DFT results

| compound | space group | system | theory | result | expt. |
|---|---|---|---|---|---|
| B3 hafnium mononitride | - | under biaxial strain of +2.4% in the (001) plane, other dimensions fixed | DFT-PBE | density of states within about 0.2 eV of the Fermi energy 0.340 states/eV per atom; average electron speed at the Fermi level 7.189 10⁵ m/s; energy relative to the unstrained structure 22.02 meV atom⁻¹; ⟨σ_∥⟩ (tension positive) 9.618 GPa | - |
| GaB2P3 | P3m1, No. 156 | - | DFT-r2SCAN | D_calc 3.576 g/cc; average distance from each atom to its closest neighbor 2.050 angstrom; cell length a 3.389 angstrom; cell length c 17.21 angstrom | - |
| ordered MgCdPBr0.5Cl0.5 | C2, No. 5 | uniaxially strained by +1% along [010] | HSE06@PBE | theoretical smallest valence-to-conduction band gap at the same k-point 2.695 eV | - |
| PtSnS4 | P-3m1, No. 164 | - | rev-vdW-DF2 | cell volume per atom 20.9 Å^3/atom | - |
| Li2PCl5 | I4/m, No. 87 | - | SevenNet-l3i5 (machine-learned potential) | cell volume per atom 21.8 Å^3/atom | - |
| Bi4Sb2Te9 | C2/m, No. 12 | - | B3LYP | theoretical smallest valence-to-conduction band gap at the same k-point 0.745 eV | - |
| ZnS (zinc sulphide) | P6_422, No. 181 | - | r2SCAN+D3(BJ) | cell volume per atom 17.4 Å^3/atom | ZnS (10-layer polytype, P63mc): volume 19.76 Å³/atom (diffraction) |
| Al6GaN7 | R3m, No. 160 | ε_biax = -3% in the (0001) plane | DFT-PBEsol | hole conductivity effective mass (directional harmonic mean) 0.703 mₑ; energy relative to the unstrained structure 31.08 meV atom⁻¹; ⟨σ_∥⟩ (tension positive) -16.25 GPa | - |
| Al3Pt2 | P-3m1, No. 164 | at p = 5 GPa | DFT-r2SCAN | ΔV/V -2.726 % | - |
| WSTe | R3m, No. 160 | - | DFT-PBEsol | theoretical band gap 0.44 eV | - |
| 1T-PtSe2 | P-3m1 | - | vdW-DF-cx | lowest Γ-point phonon frequency excluding acoustic modes (imaginary reported as negative) 168.7 cm-1 | - |
| V4CN3 | Pm-3m, No. 221 | - | RPBE | bulk elastic modulus 299 GPa | - |